DFT results

Compound & Space group & Case & Theory & Remark & Result & observed \\
\hline
Li2Ba2SbBi & P-6m2 & (11-20) surface, 9.8 Å film & DFT-HSE06 & - & electron affinity 2.28 eV & - \\
Cu$_{5}$Si$_{2}$S$_{7}$ & P1 & Cd at the Cu position (Cd$_\text{Cu}$) (site 3 of 3), 1 in 10 & vdW-DF2 & - & electronic DOS in a window of about ±0.4 eV centered on the Fermi energy 0.363 states/eV per atom & - \\
NbW2MoS8 & Imm2 & - & GFN1-xTB (tight binding) & - & electronic DOS in a window of about ±0.4 eV centered on the Fermi energy 0.393 states/eV per atom & - \\
Sn3O4 & P21/c & Pd substituting for Sn (6-fold site), 1 in 12 & rVV10 & - & calculated largest spacing between adjacent energy levels near the Fermi level 0.837 eV; calculated HOMO-LUMO gap 0.837 eV & Sn3O4 (P21/c): band gap = 2.46 eV (powder, nanostructure, UV-vis diffuse reflectance) \\
AlCrLa$_{3}$S$_{7}$ & P6$_{3}$ & neutral O interstitial defect (O$_\text{i}$), 24-atom cell, from the pure elements & DFT-HSE06 & doubtful: it includes the strain energy of another functional's geometry & energy of formation -0.97 eV & - \\
BiCuAu$_{5}$ & P4/mmm & Zn at the Cu position (Zn$_\text{Cu}$), 1 in 4 & vdW-DF2 & doubtful: it includes the strain energy of another functional's geometry & substitution energy E$_{sub}$ -0.46 eV & - \\
HfMoGe & Pnma & (100) surface, 13.9 Å film & DFT-HSE06 & - & calculated bandgap 0.00 eV & - \\
MnInF$_{3}$ (100) surface & Ama2 & 8.1 Å film & DFT-r2SCAN & not the ground state & E$_{vac}$ − E$_{VBM}$ 5.36 eV & - \\
Hf2PtS6 & P-3m1 & I substituting for S (site 3 of 3), 1 in 24 & rVV10 & doubtful & total magnetization of the cell 0.167 μ_B; largest local spin magnetic moment μ$_{spin}$ 0.023 μ_B & - \\
Mo$_{3}$Nb$_{2}$ (110) surface & P4/mmm & 4.5 Å film & DFT-PBEsol & - & electron work function 4.48 eV & - \\
γ-Y2Si2O7 & P21/c & B substituting for Si, 1 in 8 & DFT-PBEsol & doubtful: the cell isn't fully relaxed & total magnetization of the cell 1 μ_B; largest local spin magnetic moment μ$_{spin}$ 0.210 μ_B & - \\
niobium vanadium cobalt germanide (NbVCo2Ge2) & Pm, No. 6 & point defect Fe_Co (site 1 of 8), on 1 of 16 sublattice sites & r2SCAN+rVV10 & doubtful: it includes the strain energy of another functional's geometry & substitution energy E$_{sub}$ 1.20 eV & - \\
AlCuIrMg & F$\bar{4}$3m & neutral vacancy on the Al sublattice (V$_\text{Al}$), 32-atom cell, from the pure elements & PET-MAD-S 1.6 (machine-learned potential) & - & energy of formation 3.07 eV & - \\
IrMoV$_{14}$ & P4/mmm & neutral vacancy on the vanadium sublattice (v$_\text{V}$) (site 2 of 5), 32-atom cell, from the pure elements & DFT-HSE06 & doubtful: it includes the strain energy of another functional's geometry & energy of formation 2.41 eV & - \\
ordered Sn$_{0.5}$Si$_{1.5}$GePbC$_{2}$ & P1 & - & WC & doubtful: it includes the strain energy of another functional's geometry & energy relative to the composition-weighted average of Sn$_{3}$Si$_{3}$C$_{4}$Ge$_{2}$ and Pb$_{3}$Si$_{3}$C$_{4}$Ge$_{2}$ in their Cm forms -10.15 meV/atom & - \\
Ni$_{2}$Pt$_{7}$Ir & Cm & - & DFT-PBEsol & - & average distance from Ir to its 12 nearest neighbors 2.746 Å; average distance from Pt to its 12 nearest neighbors 2.729 Å & - \\
Sc10Ga3As3 & P-62m & Zn substituting for Ga, 1 in 6 & DFT-r2SCAN & - & electronic DOS in a window of about ±0.4 eV centered on the Fermi energy 0.682 states/eV per atom & - \\
Zn$_{2}$Ag$_{2}$Au$_{3}$ & C2/m & - & DFT-PBEsol & - & θ$_{D}$ from the mean sound velocity 198.7 K & - \\
SnCdK$_{2}$S$_{4}$ & C2 & I at the S position (I$_\text{S}$) (site 2 of 2), 4.17% I & DFT-r2SCAN & - & total magnetization of the cell 1 μ_B; largest local spin magnetic moment μ$_{spin}$ 0.192 μ_B & - \\
ordered BaTeSe$_{0.5}$S$_{1.5}$ & Amm2 & - & DFT-r2SCAN & - & electronic DOS in a window of about ±0.4 eV centered on the Fermi energy 0.177 states/eV per atom; energy relative to the composition-weighted average of BaTeSe$_{2}$ and BaTeS$_{2}$ in their P4mm forms 6.163 meV/atom & - \\
Ga2AlSb3 & Pmm2 & neutral Ga-on-Sb antisite (site 1 of 4), 24-atom cell, from the pure elements & DFT (LDA) & doubtful: it includes the strain energy of another functional's geometry & energy of formation 1.55 eV & - \\
Fe$_{2}$MoCr$_{3}$ & Amm2 & - & MACE-MPA-0 (machine-learned potential) & - & θ$_{D}$ from the mean sound velocity 487.8 K & - \\
GaZr$_{2}$SeS$_{3}$ & C2/m & - & DFT-PBEsol & - & electronic DOS in a window of about ±0.4 eV centered on the Fermi energy 0.328 states/eV per atom; energy relative to the composition-weighted average of Zr$_{2}$GaSe$_{4}$ and Zr$_{2}$GaS$_{4}$ in their P2/m forms 2.520 meV/atom & - \\
LaAlNb2O8 & P2 & - & DFT (LDA) & doubtful & m$_{e}$* 4.01 mₑ & - \\